Computed values

compound  space group  system  functional  remark  result  measured
4H-germanium  -  -  Tersoff (force field)  without LO-TO splitting  highest zone-center phonon frequency 330 cm-1  Ge (diamond, Fd-3m): highest zone-centre phonon = 300.7 cm⁻¹ (single crystal, 298 K, Raman scattering)
H2CdTiO4  Pm  -  DFT-PBEsol  -  mean electron effective mass 1.60 m_e  -
RuVLa2O6  P4/mmm  -  DFT (LDA)  not the ground state; doubtful  volume 11 Å³/atom  -
FeRuBi2O6  R3  -  PET-OMat-S (machine-learned potential)  without LO-TO splitting  highest zone-center phonon frequency 609 cm-1  -
MnHgLiF6  C2/c  -  DFT-r2SCAN  -  net magnetic moment 0.4 μB/atom  -
Fe4C  Pm-3m  -  DFT-r2SCAN  -  net magnetic moment 2.1 μB/atom  -
VBi2CoO6  C2/c  -  DFT-r2SCAN  -  net magnetic moment 0.4 μB/atom  -
Ti2YKO6  P4/mmm  -  DFT-r2SCAN  -  calculated smallest direct gap 2.524 eV  -
Al2Ni2CoTi  P3m1  +2% biaxial strain in the (0001) plane  MACE-MPA-0 (machine-learned potential)  -  volume 13 Å³/atom  -
lanthanum copper oxyselenide  P4/nmm  -0.5% biaxial strain in the (110) plane  r2SCAN+D3(BJ)  -  volume 18 Å³/atom  unstrained LaCuOSe (P4/nmm): volume = 18.19 Å³/atom (diffraction)
calcium nitride chloride  R-3m  -2% uniaxial strain along [0001]  PET-OMAD-S (machine-learned potential)  -  energy relative to the unstrained cell 2.218 meV/atom; uniaxial stress, positive in tension -1.900 GPa  -
InGa3O6  Cm  +0.75% uniaxial strain along [010]  DFT-PBE  -  lattice constant a 12.76 Å; lattice constant b 3.201 Å; lattice constant c 6.008 Å; density 5.833 g/cm³; mean distance to the nearest neighbour 1.911 Å; shortest distance from O to its first shell of neighbours 1.844 Å  -
Sb3Al3P5As  Pmm2  -  MACE-MPA-0 (machine-learned potential)  -  formation energy -0.1 eV/atom  -
Ag2Na2Cl3Br  Pmm2  +0.8% biaxial strain in the (001) plane  DFT-PBE  -  volume 24 Å³/atom  -
Y2InScO6  R3  -3% biaxial strain in the (10-10) plane, other dimensions held  DFT-PBEsol  -  mean in-plane stress, positive in tension -11.11 GPa  -
dyscrasite (Ag3Sb)  Pmm2  +1% uniaxial strain along [001]  DFT-PBEsol  -  density of states within about 0.2 eV of the Fermi level 0.280 states/eV per atom; mean Fermi velocity 9.467 10⁵ m/s; energy relative to the unstrained cell 0.271 meV/atom; uniaxial stress, positive in tension 0.556 GPa  -
TaNb3As2P2  Cm  +0.75% biaxial strain in the (010) plane  DFT-PBEsol  -  lattice constant a 12.03 Å; lattice constant b 3.352 Å; lattice constant c 6.806 Å; density 8.476 g/cm³; mean distance to the nearest neighbour 2.551 Å; shortest distance from Nb to its first shell of neighbours 2.531 Å  -
Ti3Hf  P-6m2  -  PET-OMAD-S (machine-learned potential)  -  volume 18 Å³/atom  -
B20 manganese monosilicide  P2_13  -  PBE+D2  doubtful: it includes the strain energy of another functional's geometry  formation energy -0.5 eV/atom  formation enthalpy = -14.48 kcal/mol (298 K)
In2Ga2AlAs5  R3m  +2% biaxial strain in the (0001) plane  PET-MAD-S 1.6 (machine-learned potential)  -  energy relative to the unstrained cell 7.671 meV/atom; mean in-plane stress, positive in tension 2.449 GPa  -
alpha-cesium lead bromide  -  +5.4% shear strain between [001] and [110]  HSE06@PBE  -  calculated smallest direct gap 1.890 eV  -
NbTaAg2O6  R-3  -  DFT-PBE  -  hole mass (harmonic mean over directions) 1.917 m_e  -
Al4YN5  Immm  -  MACE-MPA-0+D3(BJ) (machine-learned potential)  -  shear modulus (Hill average) 107.1 GPa; Young's modulus (Hill average) 277.2 GPa  -
NbAlCr2S6  R3  -  PET-OMat-S (machine-learned potential)  -  lowest optical phonon at the zone centre (negative if imaginary) 151.3 cm⁻¹  -